{"compound": "Eu(OH)I", "space_group": "C2/m", "method": "r²SCAN", "volume [Å³ per atom]": 23.1}
{"compound": "Na5AuAs2", "space_group": "R-3m", "method": "r²SCAN", "volume [Å³ per atom]": 23.2}
{"compound": "Sc2ZrRu5Si2", "space_group": "P4/mbm", "method": "r²SCAN", "volume [Å³ per atom]": 15.6}
{"compound": "BaCuPd2F8", "space_group": "P-1", "method": "r2SCAN+U", "volume [Å³ per atom]": 14.9}
{"compound": "MnSb2S4", "space_group": "Pnma", "method": "r²SCAN", "volume [Å³ per atom]": 23.1, "lab value": "volume 22.45 Å³/atom (diffraction)"}
{"compound": "Mg3PtGa3Ge2", "space_group": "P-62m", "method": "r²SCAN", "volume [Å³ per atom]": 17.6}
{"compound": "Ca2MnAu4Ga3", "space_group": "P-4m2", "method": "r²SCAN", "volume [Å³ per atom]": 20.4}
{"compound": "YZrPt", "space_group": "Pnma", "method": "r²SCAN", "volume [Å³ per atom]": 22.9}
{"compound": "La4Sb2AsS", "space_group": "P2/m", "method": "r2SCAN+rVV10", "volume [Å³ per atom]": 31.0}
{"compound": "Sr2Cu2Ga3", "space_group": "C2/m", "method": "r²SCAN", "volume [Å³ per atom]": 21.1}
{"compound": "CePuRh2P2", "space_group": "P-3m1", "method": "r²SCAN", "volume [Å³ per atom]": 18.7}
{"compound": "ZrMnSi", "space_group": "P4/nmm", "method": "r²SCAN", "volume [Å³ per atom]": 16.2}
{"compound": "Na3Ag3HgCl8", "space_group": "R-3m", "method": "r²SCAN", "volume [Å³ per atom]": 23.2}
{"compound": "Tl9SmTe6", "space_group": "I4/m", "method": "r2SCAN+rVV10", "volume [Å³ per atom]": 32.6}
{"compound": "CaRhZnGa2", "space_group": "I-4m2", "method": "r²SCAN", "volume [Å³ per atom]": 18.2}
{"compound": "Fr2HgI2Cl2", "space_group": "P21/m", "method": "r2SCAN+rVV10", "volume [Å³ per atom]": 42.0}